First-principles data

Formula & Space group & Case & Theory & Remark & Ionization potential [eV] & experimental value \\
\hline
SnGeS2Se2 & P2/m & sheet, 1 layer & HSE03 & - & 6.22 & - \\
w-boron nitride & - & (10$\bar{1}$0) surface plane, 19.9 Å film & DFT (PBE) & - & 6.41 & - \\
zinc-blende indium nitride & - & (110) surface plane, 5.4 Å film & AM05 & - & 5.09 & - \\
Sb4Se3Te3 & Pm & sheet, 2 layers & PBE+D3(BJ) & doubtful & 4.66 & - \\
In2AlPSb2 & Cm & (010) surface, 6.6 Å film & DFT (PBEsol) & - & 5.01 & - \\
MgTe (magnesium telluride) & - & thin (110)-oriented layer, about 12 Å thick, with S for the outermost Te & DFT (PBEsol) & - & 4.35 & - \\
h-magnesium oxide & - & (11$\bar{2}$0) surface plane, 5.2 Å film & DFT (PBE) & - & 5.33 & MgO (Fm-3m): ionisation energy 6.7 eV (MIES) \\
Nb2S5 & C2 & (100) surface, 19.5 Å film & HSE06+D3(BJ) & - & 6.85 & - \\
MgZnF4 & - & (100) film, about 13 Å thick ({110} on the underlying tetragonal axes) & HSE06@PBE & - & 10.86 & - \\
monoclinic Cs$_2$KRbS$_6$ & Cm, monoclinic & (010) surface plane, 15.3 Å film & vdW-DF-cx & - & 4.13 & - \\
ZrO2 & P42/nmc & (100) surface, 7.2 Å film & DFT (PBEsol) & - & 5.90 & - \\
MgO$_3$Zn$_2$ & - & thin (010)-oriented layer, about 15 Å thick ({110} on the underlying cubic axes), with Cd for the outermost Zn & DFT (PBE) & - & 5.32 & - \\
monoclinic TiSiO$_4$ (titanium orthosilicate) & P2$_1$, monoclinic & (001) surface plane, 4.8 Å film & rSCAN & - & 6.56 & - \\
hexagonal Na3Bi & P63/mmc & (0001) surface, 14.4 Å film & DFT (PBEsol) & - & 2.83 & - \\
cubic AlN (aluminum nitride) & F$\bar{4}$3m, cubic & (110) surface plane, 6.2 Å film & r2SCAN meta-GGA & - & 5.98 & AlN (P63mc): ionisation energy 9.5 eV (air-exposed epitaxial film, unchanged after sputter and anneal, synchrotron ARUPS) \\
Cd$_2$P$_2$Sr & - & thin (0001)-oriented layer, about 15 Å thick (on the ordered crystal's own axes), with Pb for the outermost Cd & DFT (PBE) & - & 3.45 & - \\
rhombohedral MgO$_2$Zn & R3m, rhombohedral & (11$\bar{2}$0) surface plane, 8.1 Å film & r2SCAN meta-GGA & - & 5.59 & - \\
orthorhombic AlBN$_2$ & Pmc2$_1$, orthorhombic & (010) surface plane, 5.0 Å film & DFT (PBE) & - & 5.16 & - \\
wurtzite aluminum phosphide & - & (11$\bar{2}$0) surface plane, 9.7 Å film & DFT (PBEsol) & - & 5.81 & - \\
SSeSn & - & free-standing 2D crystal & HSE06 hybrid DFT & doubtful & 6.62 & - \\
2H-tin disulfide & - & free-standing 2D crystal, 2 layers & PBE+D3(BJ) & - & 6.74 & SnS2 (P-3m1): ionisation energy 6.44 eV (single crystal, 300 K, slight surface contamination, possible band bending, XPS) \\
ZrS2 & Pca21 & (100) surface, 12.8 Å film & r2SCAN meta-GGA & - & 4.43 & ZrS2 (P-3m1): ionisation energy 6.9 eV (single crystal, (001) face, photoemission threshold) \\
rhombohedral CdPbTe$_2$ & R$\bar{3}$m, rhombohedral & (11$\bar{2}$0) surface plane, 8.7 Å film & DFT-LDA & - & 4.87 & - \\
HfTiO4 & P2/c & (010) surface, 11.2 Å film & r2SCAN meta-GGA & - & 8.06 & - \\
BiSbSeTe$_2$ & - & free-standing 2D crystal & DFT (PBEsol) & doubtful & 5.22 & - \\
BrGe$_2$P & - & free-standing 2D crystal & r2SCAN meta-GGA & - & 5.72 & - \\
trigonal MgAl$_2$H$_8$ (magnesium alanate) & P$\bar{3}$m1, trigonal & free-standing 2D crystal, 2 layers & PBEsol+D3(BJ) & - & 7.62 & - \\
rhombohedral I$_6$SbY & R3, rhombohedral & free-standing 2D crystal, 2 layers & PBE+D3(BJ) & - & 6.17 & - \\
orthorhombic Hg$_2$SSe & Pmc2$_1$, orthorhombic & (110) surface plane, 11.0 Å film & DFT (PBEsol) & - & 5.39 & - \\
hexagonal As$_2$Hf$_3$S$_3$ & P$\bar{6}$2m, hexagonal & (10$\bar{1}$0) surface plane, 6.2 Å film & r2SCAN meta-GGA & - & 3.60 & - \\
GeSeSnTe & - & free-standing 2D crystal & DFT (PBE) & doubtful & 4.57 & - \\
α-tin selenide & - & free-standing 2D crystal, 2 layers & RPBE+SOC & - & 4.24 & SnSe (orthorhombic (GeS-type, Pnma)): ionisation energy 4.92 eV ((100) face, XPS secondary cut-off) \\